Pd2BaS4 in P21/m, monoclinic, (10-2) surface plane / r²SCAN (remark: perhaps lowered by a distortion) / surface energy 0.36 J/m2
KNbO2(SeO4)·H2O in P21/c, monoclinic, (001) surface plane / r²SCAN / surface energy 0.36 J/m2
Ca2PO3N in Pnma / HSE / calculated least direct gap 5.48 eV
Ag2RbTe2 in P21/m, monoclinic / r2SCAN+rVV10 / density 6.48 g/cm³ / energy above competing phases 27 meV/atom / cohesive energy 2.92 eV/atom / states at Fermi level 0.15 per eV per atom
Nb5TiC5 in C2/m, monoclinic / anisotropic Eliashberg theory in r2SCAN / superconducting temperature by anisotropic Eliashberg theory in r2SCAN, with any correction for spin-orbit coupling 2.1 K
V4Ti2O9 in P-3c1, trigonal, temperature: 300, mass of: Ti, mass: 178.5 / Boltzmann equation in the hybrid HSE06, with Ti's mass set to 178.5 (remark: without scattering by spins) / lattice thermal conductivity along b at 300 K by the Boltzmann equation in HSE06, with one element's mass changed 10.04 W/(m K) / lattice thermal conductivity along c at 300 K by the Boltzmann equation in HSE06, with one element's mass changed 9.16 W/(m K)
Pd6Ag2S in Fm-3m / r²SCAN / density 10.20 g/cm³ / energy above competing phases -10 meV/atom / cohesive energy 3.86 eV/atom / states at Fermi level 0.30 per eV per atom
B2 AlTi / r²SCAN / net magnetic moment 0.00 μB/atom
YBa2As3 in C2/m, monoclinic / r²SCAN / density 5.00 g/cm³ / energy above competing phases 269 meV/atom / cohesive energy 4.00 eV/atom / states at Fermi level 1.15 per eV per atom
Nb4Sr3KO12 in Im-3m, cubic / r²SCAN / net magnetic moment 0.00 μB/atom
CuNi2Zr2 in Immm, orthorhombic / r2SCAN, from the optical spectrum / plasma energy of the free electrons 4.06 eV
bixbyite In2O3 in Ia-3, cubic / MPB, on r2SCAN with the gap of HSE06 / least pitch of two waveguides at 633 nm 1108 nm
PtCuBiS3 in P212121, orthorhombic / r2SCAN+rVV10 / volume 19.9 Å³/atom; vs experiment: volume = 20.32 Å³/atom (diffraction)
Sc3Zn3N in Fd-3m / r²SCAN / net magnetic moment 0.00 μB/atom
Ca5VO6 in C2/m / r²SCAN / density 3.70 g/cm³ / energy above competing phases 34 meV/atom
Al12Re in Im-3, cubic / r2SCAN, with independent particles / film's extinction coefficient k at 248 nm 3.28 / film's refractive index n at 248 nm 1.15
BeNaSb in P63/mmc, hexagonal, temperature: 900, bands: hse06, carriers: holes, doping: 19 / strained cells' levels (r2SCAN, without spin-orbit coupling) / holes' deformation potential 3.2 eV
SnZn2SiN4 in Pmn21, orthorhombic / r²SCAN / bulk modulus 174 GPa
CdAg2SiTe4 in I-4, tetragonal, (211) surface plane / r2SCAN+rVV10 / surface energy 0.47 J/m2
TaNiP2 in Pnma, (011) surface, no spin / r²SCAN / surface energy 1.59 J/m2
HfH2S in P-3m1, temperature: 300 / derived from AMSET without the carriers' screening of phonons (r2SCAN's bands fitted to HSE06's, with spin-orbit coupling), and from the phonons' Boltzmann equation (r2SCAN+rVV10) / peak figure of merit with electrons at 600 K for the lattice scaled from 300 K 0.118
LiMnVO4 in Cmcm, temperature: 300, mass of: Li, mass: 63.5 / Boltzmann equation in PET-OMat, on a structure that the potential relaxed and DFT didn't, with Li's mass set to 63.5 / mean lattice thermal conductivity at 300 K by the Boltzmann equation in a learned potential, with one element's mass changed 2.73 W/(m K) / lattice thermal conductivity in its best direction at 300 K by the Boltzmann equation in a learned potential, with one element's mass changed 3.10 W/(m K) / lattice thermal conductivity in its worst direction at 300 K by the Boltzmann equation in a learned potential, with one element's mass changed 2.09 W/(m K) / ratio of the best direction's lattice thermal conductivity to the worst's at 300 K by the Boltzmann equation in a learned potential, with one element's mass changed 1.48 / mean lattice thermal conductivity with one isotope of each element at 300 K by the Boltzmann equation in a learned potential, with one element's mass changed 2.77 W/(m K) / mean width of the phonons, as a share of their frequency, at 300 K by the Boltzmann equation in a learned potential, with one element's mass changed 5.12 %
Hf3C2O in C2/m, monoclinic / GGA-PBEsol / net magnetic moment 0.00 μB/atom
open-framework Si (Si24) in Cmcm / HSE / calculated least direct gap 1.09 eV; vs experiment: smallest direct gap = 1.39 eV (powder, optical absorption edge)